formula, symmetry, system, observed, functional, remark, result
SrBi2O4, "C2/m, monoclinic", in the CaBi2O4 lattice, -, HSE06, -, computed lowest direct bandgap 3.086 eV
ordered Mg0.4Cd0.6S0.2Se0.8, "R3m, rhombohedral", -0.75% (0001) biaxial strain, -, PET-MAD-S 1.6 (machine-learned potential), -, V/N 27 A^3/atom
Hg3As2I2, "P-1, triclinic", -, -, rVV10, doubtful: it relaxed to a cell whose proportions differ from the given one's by over 8%, wavenumber of the lowest-lying optical phonon at the Brillouin zone centre (negative if imaginary) 25.01 cm-1
BaMnNiSbAs, "C2221, orthorhombic", -, -, HSE06, -, magnetic moment 1.0 μB per atom
TaIrSi, "F-43m, cubic", -, -, r²SCAN, -, wavenumber of the lowest-lying optical phonon at the Brillouin zone centre (negative if imaginary) 201.2 cm-1
WRuCo2, "I-4m2, tetragonal", -, -, PBEsol, -, average DOS within approximately ±0.2 eV of the Fermi level 1.122 states/eV per atom; average Fermi velocity 2.779 10⁵ m/s; spin polarisation in the vicinity of the Fermi level -0.39 %; GH 132.0 GPa; polycrystalline Young's modulus (Hill) 344.0 GPa; single-crystal elastic constant C11 401.3 GPa
Ba2Li, "I4/mcm, tetragonal", -, -, HSE06, -, average DOS within approximately ±0.2 eV of the Fermi level 1.271 states/eV per atom; GH 4.62 GPa; polycrystalline Young's modulus (Hill) 11.74 GPa; single-crystal elastic constant C11 14.21 GPa; single-crystal elastic constant C12 6.16 GPa; single-crystal elastic constant C13 5.88 GPa
CaMgHgF6, "Imm2, orthorhombic", -, -, r²SCAN, doubtful, harmonic mean of the directional hole effective masses 3.917 m₀
scheelite-type PbMoO4, -, -, "highest zone-centre phonon = 876 cm⁻¹ (tetragonal wulfenite, powder, Raman spectroscopy)", r²SCAN, without LO-TO splitting, highest Γ-point phonon frequency 884 cm-1
CaYSi2, Amm2, -, -, HSE06, -, computed VBM–CBM gap 0.0 eV
Mn2As, "P4/nmm, tetragonal", -, -, r²SCAN, -, wavenumber of the lowest-lying optical phonon at the Brillouin zone centre (negative if imaginary) 94.70 cm-1
SrPtO3, "P63mc, hexagonal", -, -, PBEsol, -, formation enthalpy -1.6 eV per atom
ordered InSbS1.5Te1.5, "R-3m, rhombohedral", -, -, r2SCAN+D3(BJ), -, computed VBM–CBM gap 0.0 eV
PbCd2Hg2Se5, "I-4m2, tetragonal", -, -, LDA, -, formation enthalpy -0.3 eV per atom
LaAuCdSb2, "P3m1, trigonal", -, -, HSE06, without LO-TO splitting, highest Γ-point phonon frequency 152 cm-1
MoAs, "P-6m2, hexagonal", -, -, PBEsol, -, "average DOS within approximately ±0.2 eV of the Fermi level 0.450 states/eV per atom; average Fermi velocity 5.526 10⁵ m/s; direction-averaged Drude plasma frequency 5.038 eV; Drude plasma frequency for light polarized in the basal plane 4.776 eV; ħω_p,c 5.525 eV; orientation-averaged ρλ product 12.25 10⁻¹⁶ Ω m²"
CaYIrRh3, "R3m, rhombohedral", -, -, LDA, doubtful: it includes the strain energy of another functional's geometry, formation enthalpy -0.6 eV per atom
orthorhombic LaInO3, Pnma, -0.75% uniaxial strain along [100], "unstrained LaInO3 (Pnma): volume = 13.97 Å³/atom (295 K, diffraction)", r²SCAN, -, V/N 14 A^3/atom
MgMn3OTe3, C2, -, -, HSE06, doubtful: it includes the strain energy of another functional's geometry, formation enthalpy -0.8 eV per atom
ordered Y2S2Te0.5Se0.5, "C2/m, monoclinic", -, -, HSE06, -, lattice parameter a 6.751 Å; cell length b 13.12 Å; c lattice constant 6.752 Å; mass per unit volume 3.965 g/cc; mean nearest-neighbour distance 2.754 Å; β angle of the conventional unit cell 104.8 °
KLaAg2I6, "R3, rhombohedral", -, -, PET-OMAD-S+D3(BJ) (machine-learned potential), -, V/N 35 A^3/atom
Ti2TaSi6, "C222, orthorhombic", -, -, LDA, doubtful: it includes the strain energy of another functional's geometry, formation enthalpy -0.6 eV per atom
Zr6AuSn, Pm-3, -, -, PET-OMat-S (machine-learned potential), -, V/N 22 A^3/atom
CaMnF6, "R-3, rhombohedral", -, -, PBEsol+SOC, -, maximum local spin moment 2.668 μB; largest absolute orbital contribution to an atom's magnetic moment 0.025 μB
AlGa3GeSb2Te, "Cm, monoclinic", -, -, r2SCAN+D3(BJ), -, formation enthalpy -0.2 eV per atom
PdPtSb2, P-3m1, -, -, PBEsol, -, average DOS within approximately ±0.4 eV of the Fermi level 0.490 states/eV per atom; maximum phonon frequency at Γ (simulation cell) 199.1 cm-1
ordered Hg0.8Mg0.2Se0.4Te0.6, "Imm2, orthorhombic", -, -, PBEsol, -, computed VBM–CBM gap 0.0 eV
Zr4Si2CN, "P-3m1, trigonal", -1.5% (0001) biaxial strain, -, HSE06, without LO-TO splitting, highest Γ-point phonon frequency 602 cm-1
ordered Li2Te0.5Se0.5S2, "C2/m, monoclinic", -, -, HSE06, -, V/N 19 A^3/atom
LaIrGe, I41md, -, -, r²SCAN, -, "average DOS within approximately ±0.2 eV of the Fermi level 0.441 states/eV per atom; direction-averaged Drude plasma frequency 2.256 eV; Drude plasma frequency for light polarized in the basal plane 2.243 eV; ħω_p,c 2.282 eV; orientation-averaged ρλ product 38.88 10⁻¹⁶ Ω m²; in-plane ρ0 × λ (⊥ c) 35.20 10⁻¹⁶ Ω m²"
LuTi2InC, "P4/mmm, tetragonal", -, -, HSE06, without LO-TO splitting, highest Γ-point phonon frequency 619 cm-1
ordered W0.375Mo0.625, "P4/mmm, tetragonal", in the W3Cr5 lattice, -, PBEsol, -, wavenumber of the lowest-lying optical phonon at the Brillouin zone centre (negative if imaginary) 92.06 cm-1